BaSrF2Br2 in P4mm was studied in PET-MAD-S 1.6 (machine-learned potential), where its isotropic average of the lattice thermal conductivity tensor at 300 K equals 1.691 W/(m K), its lattice contribution to the thermal conductivity normal to the c axis at 300 K equals 2.015 W/(m K), its κph ∥ c at 300 K equals 1.044 W/(m K) and its isotopically pure lattice thermal conductivity κ_pure at 300 K, averaged over x, y and z equals 1.698 W/(m K).
GaAl3N4 in P-43m (+1.5% equibiaxial strain in (001)) was studied in PET-MAD-S 1.6 (machine-learned potential), where its isotropic average of the lattice thermal conductivity tensor at 300 K equals 110.0 W/(m K), its lattice contribution to the thermal conductivity normal to the c axis at 300 K equals 111.7 W/(m K), its κph ∥ c at 300 K equals 106.5 W/(m K) and its isotopically pure lattice thermal conductivity κ_pure at 300 K, averaged over x, y and z equals 114.9 W/(m K).
CaCdC2N4 in R-3m (1 + 1 superlattice) was studied in GGA-PBEsol (remark: doubtful: two programs disagree under PBEsol), where its isotropic average of the lattice thermal conductivity tensor at 300 K equals 5.181 W/(m K), its lattice contribution to the thermal conductivity normal to the c axis at 300 K equals 5.450 W/(m K) and its isotopically pure lattice thermal conductivity κ_pure at 300 K, averaged over x, y and z equals 5.211 W/(m K).
Within PET-OMat-S (machine-learned potential), In3Ga2As5 in R3m is found to have an isotropic average of the lattice thermal conductivity tensor at 300 K of 12.24 W/(m K), a lattice contribution to the thermal conductivity normal to the c axis at 300 K of 13.10 W/(m K) and an isotopically pure lattice thermal conductivity κ_pure at 300 K, averaged over x, y and z of 12.30 W/(m K).
CsNaY2Se4 in P-6m2 was studied in r2SCAN meta-GGA, where its isotropic average of the lattice thermal conductivity tensor at 300 K equals 2.347 W/(m K), its lattice contribution to the thermal conductivity normal to the c axis at 300 K equals 3.147 W/(m K), its κph ∥ c at 300 K equals 0.745 W/(m K) and its isotopically pure lattice thermal conductivity κ_pure at 300 K, averaged over x, y and z equals 2.366 W/(m K).
Within r2SCAN meta-GGA, NaSrSeCl in R3m is found to have an isotropic average of the lattice thermal conductivity tensor at 300 K of 2.113 W/(m K), a lattice contribution to the thermal conductivity normal to the c axis at 300 K of 2.577 W/(m K), a κph ∥ c at 300 K of 1.185 W/(m K) and an isotopically pure lattice thermal conductivity κ_pure at 300 K, averaged over x, y and z of 2.125 W/(m K).
Li2BaSe2 in P-3m1 was studied in r2SCAN meta-GGA, where its isotropic average of the lattice thermal conductivity tensor at 300 K equals 4.088 W/(m K), its lattice contribution to the thermal conductivity normal to the c axis at 300 K equals 3.830 W/(m K) and its isotopically pure lattice thermal conductivity κ_pure at 300 K, averaged over x, y and z equals 4.185 W/(m K).
Within PET-OMat-S (machine-learned potential), MgCdO2 in R3m (+2.4% equibiaxial strain in (0001)) is found to have an isotropic average of the lattice thermal conductivity tensor at 300 K of 20.69 W/(m K), a lattice contribution to the thermal conductivity normal to the c axis at 300 K of 23.19 W/(m K), a κph ∥ c at 300 K of 15.69 W/(m K) and an isotopically pure lattice thermal conductivity κ_pure at 300 K, averaged over x, y and z of 22.19 W/(m K).
wurtzite GaAs in P6_3mc (-1.5% equibiaxial strain in (11-20)) was studied in GGA-PBEsol (remark: doubtful: two programs disagree under PBEsol), where its isotropic average of the lattice thermal conductivity tensor at 300 K equals 33.47 W/(m K), its κph ∥ c at 300 K equals 33.73 W/(m K) and its isotopically pure lattice thermal conductivity κ_pure at 300 K, averaged over x, y and z equals 34.06 W/(m K). Experimentally, unstrained GaAs (F-43m) has a thermal conductivity of 0.48 W/(cm K) (rounded guide value) and a thermal conductivity of 0.46 W/(cm K) (300 K).
Ge in Cmcm was studied in PET-OMat-S (machine-learned potential), where its isotropic average of the lattice thermal conductivity tensor at 300 K equals 18.06 W/(m K) and its isotopically pure lattice thermal conductivity κ_pure at 300 K, averaged over x, y and z equals 19.34 W/(m K). Experiment gives Ge (Fd-3m) a thermal conductivity of 60 W/(m K) (300 K, handbook value).
CuAu-ordered GaAlN2 was studied in r2SCAN meta-GGA (remark: doubtful: two programs disagree under PBEsol), where its isotropic average of the lattice thermal conductivity tensor at 300 K equals 147.2 W/(m K) and its κph ∥ c at 300 K equals 118.4 W/(m K).
Within GGA-PBEsol, cubic GaN is found to have an isotropic average of the lattice thermal conductivity tensor at 300 K of 206.8 W/(m K) and an isotopically pure lattice thermal conductivity κ_pure at 300 K, averaged over x, y and z of 288.0 W/(m K). When GaN (wurtzite, P63mc) is measured, the thermal conductivity is 2 W/(cm K).
Within r2SCAN meta-GGA, NaCaHgSb in F-43m is found to have an isotropic average of the lattice thermal conductivity tensor at 300 K of 0.810 W/(m K) and an isotopically pure lattice thermal conductivity κ_pure at 300 K, averaged over x, y and z of 0.812 W/(m K).
Ga3P2As in P3m1 (-0.75% equibiaxial strain in (0001)) was studied in PET-OMAD-S (machine-learned potential), where its isotropic average of the lattice thermal conductivity tensor at 300 K equals 33.71 W/(m K), its lattice contribution to the thermal conductivity normal to the c axis at 300 K equals 35.74 W/(m K), its κph ∥ c at 300 K equals 29.63 W/(m K) and its isotopically pure lattice thermal conductivity κ_pure at 300 K, averaged over x, y and z equals 34.74 W/(m K).
Within r2SCAN meta-GGA, Mg2CdZn2O5 in R-3m (uniaxial strain ε = +0.75% along [1-100]) (remark: doubtful: the result may have an error that comes from the set-up or the analysis) is found to have an isotropic average of the lattice thermal conductivity tensor at 300 K of 6.385 W/(m K), a lattice contribution to the thermal conductivity normal to the c axis at 300 K of 7.208 W/(m K), a κph ∥ c at 300 K of 4.740 W/(m K) and an isotopically pure lattice thermal conductivity κ_pure at 300 K, averaged over x, y and z of 6.492 W/(m K).
Within PET-MAD-S 1.6 (machine-learned potential), In3AsSb2 in I-4m2 is found to have an isotropic average of the lattice thermal conductivity tensor at 300 K of 11.17 W/(m K), a lattice contribution to the thermal conductivity normal to the c axis at 300 K of 11.99 W/(m K), a κph ∥ c at 300 K of 9.533 W/(m K) and an isotopically pure lattice thermal conductivity κ_pure at 300 K, averaged over x, y and z of 11.21 W/(m K).
TiSnO4 in I-4m2 was studied in r2SCAN meta-GGA (remark: doubtful: two programs disagree under PBEsol), where its isotropic average of the lattice thermal conductivity tensor at 300 K equals 11.47 W/(m K) and its isotopically pure lattice thermal conductivity κ_pure at 300 K, averaged over x, y and z equals 11.57 W/(m K).
Al3P2As in P3m1 (at 3 GPa) was studied in PET-OMat-S (machine-learned potential), where its isotropic average of the lattice thermal conductivity tensor at 300 K equals 46.67 W/(m K), its lattice contribution to the thermal conductivity normal to the c axis at 300 K equals 53.24 W/(m K), its κph ∥ c at 300 K equals 33.53 W/(m K) and its isotopically pure lattice thermal conductivity κ_pure at 300 K, averaged over x, y and z equals 46.67 W/(m K).
AlSbO4 in Cmcm was studied in PET-OMAD-S (machine-learned potential), where its isotropic average of the lattice thermal conductivity tensor at 300 K equals 7.543 W/(m K) and its isotopically pure lattice thermal conductivity κ_pure at 300 K, averaged over x, y and z equals 7.564 W/(m K).
Within GGA-PBEsol, CsLiO in P4/nmm (remark: doubtful) is found to have an isotropic average of the lattice thermal conductivity tensor at 300 K of 3.875 W/(m K) and an isotopically pure lattice thermal conductivity κ_pure at 300 K, averaged over x, y and z of 3.887 W/(m K).
Si3Ge4 in R-3m was studied in PET-OMAD-S (machine-learned potential), where its isotropic average of the lattice thermal conductivity tensor at 300 K equals 39.45 W/(m K), its lattice contribution to the thermal conductivity normal to the c axis at 300 K equals 44.58 W/(m K), its κph ∥ c at 300 K equals 29.20 W/(m K) and its isotopically pure lattice thermal conductivity κ_pure at 300 K, averaged over x, y and z equals 44.92 W/(m K).
Within r2SCAN meta-GGA, AuPO4 in I-4 (remark: doubtful: two programs disagree under PBEsol) is found to have an isotropic average of the lattice thermal conductivity tensor at 300 K of 27.28 W/(m K), a lattice contribution to the thermal conductivity normal to the c axis at 300 K of 36.54 W/(m K) and an isotopically pure lattice thermal conductivity κ_pure at 300 K, averaged over x, y and z of 27.29 W/(m K).
Within PET-OMat-S (machine-learned potential), InN in F-43m is found to have an isotropic average of the lattice thermal conductivity tensor at 300 K of 115.3 W/(m K) and an isotopically pure lattice thermal conductivity κ_pure at 300 K, averaged over x, y and z of 117.2 W/(m K). In experiments on InN (P63mc), the thermal conductivity is 1.2 W/(cm K).
Within PET-OMat-S (machine-learned potential), AlB3N4 in P-43m (at 4 GPa) is found to have an isotropic average of the lattice thermal conductivity tensor at 300 K of 122.7 W/(m K) and an isotopically pure lattice thermal conductivity κ_pure at 300 K, averaged over x, y and z of 129.7 W/(m K).